Relaxed structures from a DFT study of interstitial Au in GeO2 (P42/mnm)

They can include metastable forms and reference structures, such as a clean host or a free molecule. Learned potentials proposed many of the starting structures, and made any amorphous part.

A periodic cell (AuGe78O156, atomic moments summing to 0.9 μB), relaxed in r2SCAN with forces of up to 0.17 eV/Å left:
235
Lattice="0 13.235 2.8701 -13.235 0 2.8701 8.8233 4.4117 11.4803" pbc="T T T"
Ge -0.158 0.005 0.04
O -5.244 0.873 1.436
Ge -2.225 2.223 1.445
O -0.882 5.289 1.443
O -0.963 0.809 1.494
O -7.362 1.414 2.878
O -3.088 1.372 2.883
O 1.332 1.353 2.891
O -5.727 3.098 2.867
O -1.345 3.07 2.872
Ge -8.802 4.418 2.866
Ge -4.394 4.424 2.874
Ge -0.011 4.432 2.881
O -7.459 5.753 2.866
O -3.067 5.764 2.872
O 1.34 5.771 2.877
O -5.75 7.471 2.872
O -1.365 7.466 2.87
Ge -4.412 8.812 2.871
Ge -0.038 8.785 2.872
O -3.078 10.151 2.873
O -1.397 11.861 2.882
O -12.181 1.538 3.01
Ge -11.064 2.248 4.339
Ge -2.201 2.208 4.309
Ge 2.195 2.213 4.32
Ge -6.559 2.254 4.336
O -7.956 3.549 4.306
O -12.373 3.626 4.329
O -3.539 3.564 4.313
O 0.849 3.558 4.309
O -9.676 5.265 4.302
O -5.258 5.272 4.312
O -0.868 5.276 4.312
Ge -11.03 6.605 4.302
Ge -6.602 6.603 4.31
Ge -2.212 6.612 4.309
Ge 2.206 6.613 4.307
O -7.936 7.939 4.307
O 0.845 7.948 4.314
O -3.552 7.955 4.306
O -9.67 9.566 4.282
O -5.267 9.668 4.312
O -0.881 9.662 4.312
Ge -6.598 11.005 4.304
Ge -2.231 11.004 4.322
O -3.559 12.368 4.313
O 0.849 12.375 4.286
O -9.624 0.932 4.375
O -1.342 3.062 5.743
O 3.062 3.067 5.745
Ge -8.82 4.412 5.744
Ge -4.39 4.419 5.748
Ge 0 4.409 5.74
O -7.463 5.744 5.743
O 1.347 5.748 5.736
O -3.063 5.761 5.745
O -10.162 7.455 5.738
O -5.746 7.462 5.746
O -1.357 7.471 5.741
O 3.072 7.451 5.749
Ge -4.408 8.801 5.742
Ge -0.017 8.804 5.745
O -11.95 10.103 5.745
O -7.481 10.162 5.745
O -5.767 11.891 5.747
O -1.344 11.86 5.747
Ge -4.402 13.24 5.745
O -10.188 3.089 5.761
O -5.734 3.085 5.765
Ge -8.799 8.781 5.756
O -3.079 10.158 5.753
O 1.325 10.153 5.763
O -10.051 11.509 5.792
Ge -0.001 13.222 5.753
Ge -8.52 13.298 5.802
Ge -6.613 2.203 7.185
O -7.962 3.549 7.178
O 5.272 3.545 7.168
O -3.539 3.552 7.181
O 0.861 3.551 7.173
O -9.675 5.272 7.177
O -5.258 5.266 7.183
O -0.858 5.274 7.165
O 3.559 5.262 7.174
Ge -6.605 6.598 7.181
Ge -2.204 6.617 7.175
Ge 2.207 6.604 7.166
O -7.94 7.941 7.183
O -3.551 7.957 7.177
O 0.855 7.951 7.174
O -9.706 9.584 7.204
O -5.266 9.666 7.173
O -0.863 9.672 7.179
O 3.558 9.682 7.169
Ge -11.064 10.939 7.204
Ge -6.592 10.997 7.184
Ge -2.204 11.023 7.181
Ge 2.216 11.031 7.178
O -7.916 12.377 7.23
O -3.55 12.375 7.175
O 0.862 12.372 7.181
O -5.258 14.101 7.186
O -0.864 14.087 7.179
O -5.751 3.057 8.614
O -1.337 3.063 8.607
O 3.074 3.057 8.611
Ge -8.821 4.411 8.609
Ge -4.403 4.399 8.613
Ge 0.004 4.418 8.589
Ge 4.427 4.404 8.603
O -7.471 5.751 8.614
O -3.064 5.752 8.601
O 1.366 5.754 8.6
O 5.765 5.761 8.602
O -5.757 7.472 8.61
O -1.35 7.484 8.6
O 3.079 7.486 8.59
Ge -8.814 8.797 8.618
Ge -4.411 8.817 8.608
Ge 0.011 8.822 8.606
Ge 4.416 8.839 8.602
O -7.48 10.168 8.608
O -3.066 10.169 8.611
O 1.363 10.166 8.603
O -10.181 11.876 8.599
O -5.743 11.88 8.611
O -1.35 11.894 8.606
O 3.069 11.894 8.608
Ge -4.403 13.234 8.614
Ge -0.002 13.235 8.611
Ge 4.41 13.241 8.62
Ge -8.839 13.252 8.644
O -7.447 14.591 8.619
O -3.061 14.584 8.612
O 1.341 14.585 8.618
O 0.871 3.538 10.019
O -5.275 5.265 10.036
O -0.844 5.275 10.012
O 3.599 5.28 10.023
Ge -6.614 6.618 10.044
Ge -2.211 6.621 10.017
Ge 2.252 6.631 10.013
Ge 6.603 6.638 10.041
O -7.955 7.965 10.048
O -3.58 7.964 10.032
O 0.866 7.956 10.04
O 5.279 7.983 10.035
O -5.284 9.693 10.03
O -0.822 9.723 10.024
O 3.562 9.698 10.034
Ge -6.622 11.041 10.037
Ge -2.199 11.032 10.04
Ge 2.21 11.036 10.037
O -7.97 12.382 10.049
O -3.544 12.38 10.047
O 0.86 12.374 10.042
O 5.269 12.377 10.043
O -5.26 14.096 10.048
O -0.859 14.091 10.046
O 3.55 14.093 10.048
Ge -2.201 15.437 10.047
Ge 2.207 15.441 10.049
O -3.545 3.554 10.057
O -9.69 14.103 10.068
Ge 0.088 4.436 11.425
O 1.514 5.724 11.424
O -1.429 7.633 11.394
Ge -4.447 4.414 11.472
Ge 4.418 4.41 11.475
O -3.083 5.794 11.46
O 5.757 5.767 11.481
O -5.757 7.484 11.477
O 3.106 7.515 11.454
O 7.471 7.485 11.487
Ge -4.439 8.853 11.458
Ge 0.022 8.85 11.46
Ge 4.427 8.851 11.471
O -7.479 10.182 11.469
O -3.065 10.172 11.467
O 1.367 10.172 11.474
O 5.757 10.181 11.47
O -5.761 11.896 11.471
O -1.344 11.885 11.48
O 3.072 11.888 11.474
Ge -4.405 13.237 11.479
Ge 0.001 13.233 11.475
Ge 4.407 13.231 11.478
O -7.475 14.578 11.483
O -3.057 14.584 11.487
O 1.352 14.575 11.48
O 5.747 14.569 11.474
O -0.486 5.709 12.602
Ge -2.215 6.813 12.842
O -5.312 5.274 12.908
Ge 2.266 6.664 12.876
O -3.589 8.024 12.906
O 0.883 7.976 12.896
O 5.282 7.985 12.911
O -5.289 9.698 12.91
O -0.85 9.678 12.911
O 3.571 9.697 12.913
Ge -6.623 11.04 12.901
Ge -2.209 11.023 12.908
Ge 2.228 11.023 12.912
Ge 6.602 11.032 12.91
O -3.562 12.361 12.909
O 0.878 12.359 12.899
O 5.267 12.371 12.913
O -5.273 14.087 12.913
O -0.847 14.078 12.917
O 3.552 14.081 12.917
O 7.944 14.076 12.908
Ge -6.62 15.434 12.914
Ge -2.186 15.446 12.913
Ge 2.219 15.426 12.913
Ge 6.599 15.415 12.908
O 5.276 16.775 12.914
Au -1.874 4.532 13.642
O -3.073 10.171 14.344
O -5.772 11.886 14.345
O -1.337 11.861 14.34
Ge -4.434 13.209 14.343
Ge 0.033 13.186 14.331
O -3.071 14.542 14.326
O -5.783 16.292 14.344
O 3.075 16.292 14.346
O -1.367 7.495 14.354
Ge -4.442 8.849 14.363
O 1.348 14.573 14.352
O -1.331 16.265 14.374
O -3.562 12.361 15.778
Ge -2.192 15.223 15.776
O -3.693 16.713 15.788
O 0.912 16.804 15.774

A periodic cell (AuGe32O64, charge +3), relaxed in r2SCAN with forces of up to 0.32 eV/Å left:
97
Lattice="0 8.8233 -5.7402 8.8233 0 -5.7402 -8.8233 0 -5.7402" pbc="T T T"
O 0.864 7.957 -15.756
O -1.347 7.529 -14.335
O 3.084 7.502 -14.33
Ge 4.395 8.798 -14.333
O 0.879 3.542 -12.862
O -0.706 5.393 -12.897
Ge 2.257 6.673 -12.861
O -3.574 8.032 -12.892
O 0.864 7.968 -12.896
O 5.267 7.969 -12.876
Ge -2.201 6.824 -12.84
O -1.386 3.072 -11.52
O 3.033 3.061 -11.462
Ge -4.411 4.429 -11.454
O -3.026 5.758 -11.52
O 1.368 5.765 -11.461
O -5.757 7.48 -11.493
Ge 0.026 8.819 -11.466
Ge 0.001 4.425 -11.435
O 5.786 5.755 -11.403
O -1.332 7.507 -11.418
O 3.069 7.502 -11.434
Ge -8.788 8.8 -11.449
Ge 2.143 2.156 -10.06
O 3.52 5.284 -10.06
Ge -6.566 6.668 -10.055
Ge 6.584 6.841 -10.08
O -0.87 0.856 -10.046
Ge -2.205 2.224 -10.022
O 5.107 3.432 -10.026
O 0.824 3.528 -10.032
O -3.551 3.568 -10.042
O -5.248 5.299 -10.044
O -0.869 5.268 -10.022
Ge -2.213 6.61 -10.013
Ge 2.178 6.64 -10.021
O -3.562 7.96 -10.042
O 0.866 7.956 -10.025
O 5.243 8.052 -10.039
Ge -4.448 0.046 -8.591
Ge 0.004 0.029 -8.589
O 1.314 1.327 -8.593
O -3.076 1.368 -8.596
O 2.916 2.998 -8.591
O -5.785 3.106 -8.593
O -1.351 3.068 -8.593
Ge 4.03 4.336 -8.627
Ge -4.411 4.425 -8.597
Ge -0.015 4.403 -8.586
Au 6.613 4.415 -8.593
Ge -8.452 4.493 -8.554
O 1.362 5.721 -8.591
O -7.336 5.829 -8.591
O -3.074 5.758 -8.591
O 5.61 6.036 -8.595
O -1.349 7.46 -8.586
O 3.067 7.468 -8.589
Ge 0.023 8.781 -8.594
O -5.291 0.871 -7.159
O 3.533 0.869 -7.167
Ge -6.604 2.187 -7.163
Ge -2.211 2.218 -7.169
O 5.223 3.515 -7.244
O -3.556 3.559 -7.16
O -5.247 5.3 -7.15
O 3.522 5.261 -7.151
Ge -2.219 6.603 -7.163
Ge 2.17 6.623 -7.161
O 0.868 7.947 -7.159
O -0.865 0.867 -7.14
Ge 6.639 1.987 -7.103
Ge 2.141 2.16 -7.129
O 0.824 3.529 -7.14
O -0.873 5.259 -7.141
O -3.096 1.319 -5.767
Ge -4.453 0.009 -5.715
Ge 4.362 0.029 -5.734
O -7.492 1.325 -5.747
O 1.33 1.349 -5.69
O 5.715 1.349 -5.696
O -1.399 3.071 -5.663
O 3.07 3.064 -5.743
Ge -4.426 4.403 -5.747
Ge -0.014 4.398 -5.73
O 1.329 5.763 -5.699
O -1.319 7.479 -5.749
O -0.855 0.796 -4.291
O -5.288 0.861 -4.285
O 3.53 0.881 -4.283
Ge -2.228 2.005 -4.345
Ge 2.227 2.204 -4.282
O 0.876 3.567 -4.291
O -0.821 5.314 -4.201
O 1.332 1.358 -2.854
O -1.213 2.788 -2.85
O -3.077 1.296 -2.847
O -0.842 0.777 -1.405

A periodic cell (AuGe78O156, charge +1), relaxed in r2SCAN with forces of up to 0.24 eV/Å left:
235
Lattice="0 13.235 2.8701 -13.235 0 2.8701 8.8233 4.4117 11.4803" pbc="T T T"
O -5.255 0.868 1.428
O -0.88 0.869 1.439
Ge -2.218 2.202 1.427
O -0.889 5.24 1.426
O -7.456 1.339 2.865
O -3.065 1.348 2.869
O 1.338 1.335 2.874
O -1.367 3.044 2.87
O -5.753 3.068 2.867
Ge -4.397 4.395 2.851
Ge -0.047 4.362 2.871
O 1.245 5.669 2.871
O -3.072 5.751 2.872
O -5.72 7.422 2.852
O -1.364 7.463 2.877
Ge -0.039 8.811 2.872
O -3.056 10.161 2.878
O -7.89 7.873 4.115
Ge -6.58 6.473 4.227
O -9.667 0.878 4.307
Ge -11.046 2.193 4.3
Ge -6.602 2.196 4.305
Ge -2.208 2.191 4.31
Ge 2.194 2.191 4.314
O -12.404 3.518 4.292
O -7.948 3.528 4.307
O -3.543 3.537 4.291
O 0.832 3.518 4.318
O -9.698 5.165 4.261
O -0.888 5.24 4.318
O -5.229 5.25 4.324
Ge -11.08 6.484 4.289
Ge 2.156 6.486 4.32
Ge -2.208 6.597 4.311
O -3.595 7.939 4.327
O 0.873 7.955 4.287
O -5.265 9.695 4.302
O -0.864 9.678 4.31
Ge -2.198 11.045 4.299
Ge -6.567 11.119 4.257
O -3.547 12.382 4.298
O 0.811 12.408 4.305
O -10.189 3.044 5.74
O -5.742 3.058 5.743
O -1.363 3.056 5.745
Ge -8.842 4.369 5.739
Ge -4.368 4.358 5.74
Ge -0.02 4.383 5.747
O -3.068 5.745 5.745
O -7.486 5.755 5.738
O -10.11 6.997 5.738
O -1.353 7.476 5.733
O 3.048 7.477 5.712
O -5.983 7.608 5.739
Ge -7.779 8.555 5.739
Ge 0.012 8.827 5.739
Ge -4.364 8.887 5.739
Au -10.031 9.002 5.746
O -11.922 10.229 5.742
O -3.047 10.19 5.74
O -7.367 10.263 5.739
O -5.737 11.935 5.74
O -1.352 11.897 5.739
O -10.211 11.954 5.74
Ge -8.819 13.255 5.737
Ge -4.391 13.252 5.74
O 3.051 3.039 5.756
O 1.326 5.734 5.767
O 1.317 10.213 5.758
Ge -0.021 13.251 5.754
Ge -6.605 2.193 7.182
O -7.949 3.531 7.171
O -3.547 3.541 7.186
O 0.847 3.534 7.179
O 5.262 3.522 7.192
O -9.698 5.167 7.216
O -5.233 5.254 7.152
O -0.861 5.266 7.174
O 3.558 5.263 7.172
Ge -2.202 6.612 7.17
Ge 2.222 6.624 7.174
O -3.597 7.943 7.15
O 0.864 7.967 7.169
O -5.268 9.697 7.175
O -0.865 9.68 7.171
O 3.544 9.715 7.237
Ge -2.193 11.04 7.185
Ge -6.567 11.119 7.224
Ge 2.186 11.054 7.201
Ge -11.054 11.166 7.242
O -7.968 12.383 7.184
O -3.545 12.381 7.181
O 0.816 12.373 7.19
O -5.252 14.101 7.182
O -0.875 14.098 7.185
Ge -6.583 6.476 7.25
O -7.89 7.877 7.365
O -9.589 10.035 7.491
O -5.761 3.072 8.611
O -1.357 3.082 8.601
O 3.06 3.061 8.606
Ge -8.827 4.35 8.628
Ge -4.402 4.402 8.623
Ge 0.008 4.415 8.605
Ge 4.406 4.409 8.61
O -3.07 5.76 8.604
O 1.361 5.756 8.598
O 5.751 5.761 8.61
O -5.724 7.429 8.625
O -1.366 7.49 8.594
O 3.067 7.483 8.61
Ge -4.413 8.816 8.614
Ge -0.004 8.823 8.604
Ge 4.411 8.834 8.634
O -7.4 10.159 8.627
O -3.066 10.163 8.602
O 1.335 10.175 8.619
O -5.732 11.921 8.648
O -1.355 11.887 8.623
O 3.05 11.909 8.627
Ge -4.388 13.249 8.622
Ge -0.009 13.231 8.615
Ge 4.417 13.236 8.619
Ge -8.823 13.258 8.628
O -7.453 14.57 8.613
O -3.065 14.586 8.617
O 1.343 14.56 8.615
O -7.461 5.688 8.653
Ge -8.864 8.875 8.673
O -10.275 12.056 8.687
O -3.582 3.549 10.039
O 0.853 3.544 10.041
O -5.279 5.276 10.042
O -0.827 5.318 10.019
O 3.561 5.281 10.037
Ge -2.205 6.62 10.036
Ge 2.206 6.618 10.036
Ge 6.606 6.625 10.037
O -3.547 7.964 10.043
O 0.851 7.959 10.036
O -5.257 9.681 10.049
O -0.866 9.675 10.04
Ge -2.212 11.018 10.05
Ge 2.202 11.03 10.047
O 0.852 12.368 10.044
O 5.277 12.37 10.05
O -0.861 14.091 10.04
Ge 2.201 15.422 10.047
Ge -6.627 6.626 10.063
O -7.981 7.973 10.058
O 5.266 7.965 10.051
O 3.549 9.687 10.056
Ge -6.608 11.027 10.068
O -7.971 12.367 10.051
O -3.543 12.377 10.056
O -9.65 14.136 10.068
O -5.255 14.098 10.056
O 3.563 14.09 10.055
Ge -2.198 15.431 10.054
Ge -4.436 4.427 11.466
Ge 0 4.435 11.459
Ge 4.429 4.432 11.469
Ge 8.786 4.443 11.476
O 1.364 5.75 11.47
O -3.068 5.752 11.466
O 5.758 5.761 11.473
O -5.766 7.485 11.481
O -1.358 7.477 11.474
O 3.065 7.477 11.473
O 7.462 7.467 11.474
Ge -4.404 8.823 11.48
Ge -0.008 8.816 11.47
Ge 4.407 8.825 11.479
O -7.468 10.169 11.495
O -3.061 10.167 11.489
O 1.343 10.163 11.474
O 5.754 10.169 11.478
O -5.749 11.885 11.491
O -1.343 11.878 11.478
O 3.063 11.888 11.478
Ge -4.405 13.231 11.49
Ge 0 13.225 11.461
Ge 4.423 13.229 11.482
O -7.459 14.571 11.489
O -3.069 14.584 11.477
O 1.354 14.566 11.476
O 5.769 14.571 11.483
O -5.291 5.285 12.905
O -0.844 5.286 12.906
Ge -2.217 6.606 12.901
Ge 2.218 6.613 12.906
O -3.566 7.946 12.91
O 0.85 7.93 12.894
O 5.274 7.957 12.905
O -5.274 9.672 12.913
O -0.855 9.668 12.914
O 3.558 9.673 12.91
Ge -6.608 11.029 12.925
Ge -2.189 11.031 12.916
Ge 2.204 11.025 12.893
Ge 6.616 11.014 12.912
O -3.537 12.377 12.924
O 0.845 12.372 12.907
O 5.282 12.369 12.916
O -5.267 14.084 12.921
O -0.866 14.115 12.854
O 3.569 14.087 12.913
O 7.962 14.084 12.915
Ge -6.606 15.43 12.92
Ge 2.214 15.434 12.898
Ge 6.611 15.437 12.911
Ge -2.217 15.459 12.896
O 5.276 16.79 12.911
O -3.073 5.743 14.342
O -1.36 7.443 14.336
Ge -4.436 8.798 14.343
Ge -0.005 8.759 14.33
O -3.086 10.142 14.322
O 1.368 10.091 14.304
Ge 4.415 13.223 14.344
Ge -0.04 13.279 14.29
O -3.091 14.621 14.336
O 1.423 14.567 14.336
O 3.09 16.331 14.314
O 7.473 16.302 14.342
O -1.444 16.461 14.276
O -5.742 11.878 14.36
O -1.362 11.882 14.379
Ge -4.395 13.234 14.356
O -5.761 16.297 14.352
O -0.767 14.437 15.472
Ge -2.229 15.574 15.721
O -3.535 12.364 15.81
O -3.597 16.821 15.781
O 0.856 16.794 15.774

A periodic cell (AuGe32O64, charge +2, atomic moments summing to 0.9 μB), relaxed in r2SCAN with forces of up to 0.25 eV/Å left:
97
Lattice="0 8.8233 -5.7402 8.8233 0 -5.7402 -8.8233 0 -5.7402" pbc="T T T"
O 0.725 7.832 -15.784
O 1.339 5.742 -14.317
O -1.372 7.482 -14.349
Ge 0.003 8.817 -14.339
O 0.856 3.641 -12.929
O -0.869 5.295 -12.912
Ge -2.192 6.615 -12.908
Ge 2.221 6.634 -12.911
O 5.244 7.947 -12.926
O -3.534 7.981 -12.922
O 0.868 7.971 -12.918
O 1.192 1.673 -11.481
O -1.327 3.066 -11.48
O 3.082 3.128 -11.481
Ge 4.43 4.438 -11.481
Ge -0.014 4.46 -11.48
O -3.073 5.767 -11.481
O 1.355 5.783 -11.481
O -5.586 7.146 -11.48
O 7.335 7.427 -11.481
O -1.364 7.514 -11.481
O 3.074 7.486 -11.481
Ge 8.518 8.727 -11.484
Ge -2.208 2.217 -10.054
O -3.53 3.538 -10.05
Ge -2.194 6.614 -10.054
Ge 2.221 6.633 -10.051
O -0.867 0.853 -10.038
Ge 2.209 2.395 -10
O 0.857 3.639 -10.033
O 5.293 3.552 -10.047
O -5.258 5.189 -10.03
O -0.869 5.295 -10.049
O 3.566 5.28 -10.031
Ge -6.605 6.433 -10.002
Ge 6.566 6.58 -10.014
O 5.244 7.947 -10.034
O -3.535 7.979 -10.037
O 0.867 7.97 -10.045
O 1.387 1.34 -8.664
O -5.786 7.491 -8.665
Ge -4.403 0.015 -8.623
Ge 4.422 0.018 -8.596
O -3.027 1.351 -8.612
O -5.74 3.091 -8.645
O -1.325 3.08 -8.639
O 3.081 3.096 -8.574
O 7.498 3.083 -8.583
Ge -4.373 4.392 -8.604
Ge -0.024 4.436 -8.605
Ge 4.448 4.395 -8.616
Ge 8.798 4.438 -8.616
O -3.076 5.75 -8.639
O 1.342 5.738 -8.646
O 5.747 5.752 -8.582
O -1.377 7.483 -8.615
O 3.036 7.491 -8.557
Ge 0.001 8.815 -8.625
O -0.821 0.885 -7.187
O 3.556 0.863 -7.176
O -5.124 1.006 -7.182
Ge 2.203 2.199 -7.17
Ge 6.617 2.219 -7.166
Ge -2.142 2.252 -7.206
Ge -6.619 2.397 -7.221
O 5.292 3.538 -7.171
O -3.53 3.551 -7.173
O 0.857 3.552 -7.19
O 3.565 5.191 -7.19
O -5.258 5.279 -7.191
O -0.87 5.28 -7.175
Ge 2.213 6.436 -7.219
Ge -2.257 6.58 -7.208
O 0.713 7.823 -7.185
Au -6.603 0 -5.739
Ge 0.012 0.009 -5.741
Ge 4.412 0.001 -5.74
Ge -4.093 0.11 -5.737
O 1.35 1.347 -5.74
O 5.786 1.319 -5.74
O -2.911 1.407 -5.741
O 3.069 3.049 -5.74
O -1.317 3.091 -5.74
Ge -0.008 4.394 -5.741
Ge 4.436 4.374 -5.741
O -3.083 5.742 -5.741
O 1.338 5.704 -5.74
O -0.82 0.885 -4.295
O 3.555 0.861 -4.303
O -5.11 1.016 -4.292
Ge 2.202 2.198 -4.31
Ge -2.143 2.252 -4.274
O 0.858 3.554 -4.29
O -0.87 5.28 -4.307
O -3.022 1.35 -2.866
O 1.385 1.34 -2.818
O -0.866 0.856 -1.445

A periodic cell (AuGe32O64, charge +2, atomic moments summing to 0.9 μB), relaxed in r2SCAN with forces of up to 0.39 eV/Å left:
97
Lattice="0 8.8233 -5.7402 8.8233 0 -5.7402 -8.8233 0 -5.7402" pbc="T T T"
O 0.893 8.038 -15.774
O -1.268 7.55 -14.362
O 1.323 5.797 -14.334
O 3.049 7.473 -14.341
Ge 4.342 8.773 -14.345
O 0.876 3.565 -12.913
O -0.827 5.264 -12.891
Ge 2.192 6.632 -12.907
Ge -2.073 6.666 -12.919
O -3.546 7.925 -12.946
O 0.876 8 -12.906
O 5.295 8.02 -12.935
Ge 0 0.03 -11.451
O 1.319 1.37 -11.504
O 3.077 3.055 -11.461
Ge 0.029 4.426 -11.467
Ge 4.405 4.463 -11.511
O -3.111 5.785 -11.524
O 1.297 5.812 -11.491
O 5.759 5.806 -11.479
O -5.763 7.488 -11.462
O -1.337 7.488 -11.458
O 3.057 7.512 -11.491
O -1.27 3.051 -11.426
Ge -4.479 4.417 -11.389
O 5.373 3.519 -10.181
O 3.396 5.272 -10.198
Ge 2.131 2.182 -10.076
O -0.887 5.263 -10.053
Ge -2.224 6.606 -10.051
Ge 2.131 6.675 -10.072
Ge 6.743 6.695 -10.104
O -0.857 0.883 -10.039
Ge -2.206 2.221 -10.018
O -3.543 3.577 -10.018
O 0.883 3.59 -10.027
O -5.319 5.271 -9.99
Ge -6.647 6.639 -10.026
O 5.275 7.941 -10.022
O -3.537 8.01 -10.027
O 0.851 8.004 -10.048
O 6.174 5.713 -8.703
Ge -4.401 0.038 -8.608
Ge 0.017 0.044 -8.6
O -3.067 1.363 -8.6
O 1.318 1.367 -8.596
O 5.625 1.555 -8.604
O -5.733 3.049 -8.596
O 2.97 3.015 -8.597
O -1.339 3.07 -8.602
O 7.475 3.062 -8.6
Ge 4.689 3.23 -8.589
Ge -8.799 4.432 -8.613
Ge -4.417 4.415 -8.588
Ge -0.016 4.434 -8.606
O -3.096 5.784 -8.617
O 1.286 5.826 -8.607
O -1.339 7.47 -8.621
O 3.011 7.513 -8.582
Ge 0.009 8.814 -8.612
Au 4.296 5.568 -8.361
O -5.258 0.86 -7.161
O -0.859 0.872 -7.162
O 3.551 0.887 -7.176
Ge -6.6 2.224 -7.174
Ge -2.204 2.218 -7.183
O -3.539 3.576 -7.163
O 0.871 3.58 -7.168
O -5.296 5.281 -7.186
O -0.88 5.267 -7.176
Ge -2.21 6.618 -7.198
O 0.843 8.036 -7.161
Ge 2.12 2.174 -7.114
Ge 6.77 2.179 -7.076
Ge 2.044 6.676 -7.101
O 5.36 3.477 -6.977
O 3.093 5.125 -6.859
Ge -0.004 0.002 -5.751
O -1.28 3.05 -5.775
O -1.319 7.517 -5.788
Ge -4.406 -0.001 -5.741
Ge 4.423 0.005 -5.729
O -3.028 1.324 -5.749
O 1.307 1.348 -5.696
O 5.804 1.317 -5.708
O 3.091 2.98 -5.71
Ge 0.021 4.428 -5.739
O 1.175 5.901 -5.666
Ge -2.061 2.185 -4.382
O -0.875 0.825 -4.282
O 3.553 0.846 -4.296
O -5.274 0.886 -4.294
Ge 2.208 2.197 -4.273
O 0.888 3.561 -4.298
O -0.821 5.259 -4.329
O 1.339 1.353 -2.854
O -0.87 0.832 -1.453
